Calculated properties

When BaGd2CuO5 (Pnma) is calculated with r2SCAN+U, the calculated energy band gap is 2.02 eV. When body-centered cubic Ag3PO4 (using the r²SCAN-relaxed structure) is calculated with an optimally tuned hybrid with spin-orbit coupling, the calculated energy band gap is 3.23 eV. When RbPb2Cl5 (P21/c) is calculated with r2SCAN0, the calculated energy band gap is 5.61 eV. Experimentally, RbPb2Cl5 (P21/c) has a band gap of 4.83 eV (monoclinic). When zircon-type HoVO4 is calculated with optB86b-vdW (remark: 4f levels left out), the calculated energy band gap is 2.90 eV. Experiment gives HoVO4 (I41/amd) a band gap of 3.79 eV (optical absorption). When 2H-WSe2 (P63/mmc) (using the r2SCAN-rVV10 relaxed structure) is calculated with PBE0, the calculated energy band gap is 2.15 eV. When it is measured, the band gap is 1.32 eV (layered bulk crystal, scanning tunnelling spectroscopy). When MgTa2O6 (P42/mnm) is calculated with PBE+D3, the calculated energy band gap is 2.96 eV. When it is measured, the optical gap is 4.28 eV (at an unstated temperature, from the absorption edge in transmission, on a single crystal). When thio-LISICON Li4GeS4 (using the r²SCAN-relaxed structure) is calculated with r2SCAN with spin-orbit coupling, the calculated energy band gap is 2.96 eV. When Li4GeS4 (Pnma) is measured, the band gap is 4.13 eV (orthorhombic). We ran LC-ωPBE on anti-La2O3-type Mg3Sb2 (using the r2SCAN-rVV10 relaxed structure) and found that its calculated energy band gap is 4.32 eV. Experimentally, Mg3Sb2 (P-3m1) has a band gap of 0.82 eV (α, 298 K). When rhombohedral Sb2Te3 (R-3m) (on the r2SCAN+rVV10 structure) is calculated with DFT-HSE06, the calculated energy band gap is 0.42 eV. As measured, Sb2Te3 (R-3m) has a band gap of 0.3 eV (tetradymite, 298 K). When crocoite (PbCrO4) (using the r²SCAN-relaxed structure) is calculated with DFT-HSE06, the calculated energy band gap is 2.86 eV. In the lab, PbCrO4 (P21/c) shows a band gap of 2.3 eV (monazite, monoclinic P21/n, optical absorption). When rock salt SrTe (using the r2SCAN-rVV10 relaxed structure) is calculated with DFT-HSE06, the calculated energy band gap is 2.44 eV. Measurements on SrTe (Fm-3m) find a smallest direct gap of 3.6 eV (optical spectroscopy). We ran r2SCAN0 on alpha-Sb5O7I and found that its calculated energy band gap is 4.66 eV. As measured, it has an optical gap of 3.3 eV (2MC, single crystal, 298 K, optical absorption edge). When rhombohedral BiFeO3 (R3c) is calculated with B3LYP, the calculated energy band gap is 3.64 eV. We ran OFR2 on AuI (P42/ncm) and found that its calculated energy band gap is 1.45 eV. When MnGeAs2 (I-42d) is calculated with r2SCAN0, the calculated energy band gap is 2.60 eV. We ran B3LYP on rock salt LaP and found that its calculated energy band gap is 0.79 eV. When NaCl-type NaBr is calculated with B3LYP, the calculated energy band gap is 5.57 eV. In experiments on it, the band gap is 7.1 eV. When Ru2Si3 (Pbcn) is calculated with PBE+D3, the calculated energy band gap is 0.57 eV. When it is measured, the band gap is 1.1 eV (300 K). We ran evGW0 on Tl2CdSnSe4 (I-42m) (using the r2SCAN-rVV10 relaxed structure) and found that its calculated energy band gap is 1.63 eV. In experiments on it, the band gap is 1.32 eV (300 K, optical absorption). We ran vdW-DF-cx on FeI2 (P-3m1) and found that its calculated energy band gap is 0.00 eV. When NbFeSb (F-43m) is calculated with HSE06+D3, the calculated energy band gap is 1.26 eV. When NbFeSb (F-43m) is measured, the band gap is 0.41 eV (room-temperature FTIR reflectance). We ran SCAN on CsYCdSe3 (Cmcm) and found that its calculated energy band gap is 2.63 eV. Experimentally, it has an optical gap of 2.54 eV (for light along the 11.1 Å axis, at an unstated temperature, by optical absorption, on a single crystal). When KPb2Cl5 (P21/c) (on the r2SCAN+rVV10 structure) is calculated with CAM-B3LYP (remark: it relaxed far from the starting structure), the calculated energy band gap is 7.39 eV. When KPb2Cl5 (P21/c) is measured, the band gap is 4.79 eV (monoclinic). When KIn(TeO3)2 (Pnma) is calculated with HSEsol, the calculated energy band gap is 4.01 eV.